First-principles data

Q: What does PBEsol+D3(BJ) give for Al4SbAs3 [P-43m] (remark: without LO-TO splitting)?
A: The top zone-centre optical mode is 391 cm-1.

Task: estimate the PBE+D3(BJ) result for 1T-titanium diselenide (external pressure of 4 GPa) (remark: without LO-TO splitting).
Answer: top zone-centre optical mode 337 cm-1

Q: What does PET-OMAD-S (machine-learned potential) give for hcp Pd [P63/mmc] (remark: without LO-TO splitting)?
A: The top zone-centre optical mode is 225 cm-1.

Q: What does SevenNet-l3i5+D3(BJ) (machine-learned potential) give for K2CdF2Cl2 [P4/mmm] (remark: without LO-TO splitting)?
A: The top zone-centre optical mode is 386 cm-1.

Task: estimate the r2SCAN meta-GGA result for Ga2AsCl [Pmn2_1] (remark: without LO-TO splitting).
Answer: top zone-centre optical mode 304 cm-1

Task: estimate the r2SCAN meta-GGA result for half-Heusler niobium iron antimonide (remark: without LO-TO splitting).
Answer: top zone-centre optical mode 266 cm-1

Task: estimate the r2SCAN meta-GGA result for ThTi2O6 [C2/c] (+1% uniaxial strain along [010]) (remark: without LO-TO splitting).
Answer: top zone-centre optical mode 733 cm-1
Experimentally, unstrained ThTi2O6 (brannerite (monoclinic), C2/m) has a highest zone-centre phonon of 765 cm⁻¹ (ceramic, Raman spectroscopy).

Task: estimate the PET-OMat-S (machine-learned potential) result for Cs2SnCdI6 [P4/m] (remark: without LO-TO splitting).
Answer: top zone-centre optical mode 108 cm-1

Q: What does optB88-vdW give for GeSSe [P3m1] (remark: without LO-TO splitting)?
A: The top zone-centre optical mode is 332 cm-1.

Task: estimate the GGA-PBE result for hexagonal chromium disilicide (remark: without LO-TO splitting).
Answer: top zone-centre optical mode 466 cm-1
In experiments on it, the highest zone-centre phonon is 456 cm⁻¹ (single crystal, 295 K, circularly polarised Raman).

Task: estimate the DFT-LDA result for wurtzite SiGe [P6_3mc] (-2.4% [11-20] uniaxial strain) (remark: without LO-TO splitting).
Answer: top zone-centre optical mode 422 cm-1
Experimentally, Si0.5Ge0.5 (diamond-type random alloy, Fd-3m) has a highest zone-centre phonon of 490 cm⁻¹ (film, 300 K, Raman scattering).

Task: estimate the DFT-LDA result for CsAsCl4 [Cmmm] (remark: without LO-TO splitting).
Answer: top zone-centre optical mode 287 cm-1

Q: What does PET-OMat-S (machine-learned potential) give for FeCo2NiB2 [Cm] (remark: without LO-TO splitting)?
A: The top zone-centre optical mode is 518 cm-1.

Task: estimate the GFN1-xTB (tight binding) result for Al2PAs [R3m] (ε_biax = -1.2% in the (0001) plane) (remark: without LO-TO splitting).
Answer: top zone-centre optical mode 401 cm-1

Task: estimate the PBE+D4 result for AlBAs2 [P-6m2] (remark: without LO-TO splitting).
Answer: top zone-centre optical mode 566 cm-1

Q: What does MACE-MPA-0 (machine-learned potential) give for Mo3Pd [Pm-3m] (on the lattice of Mo3Ni) (remark: without LO-TO splitting)?
A: The top zone-centre optical mode is 256 cm-1.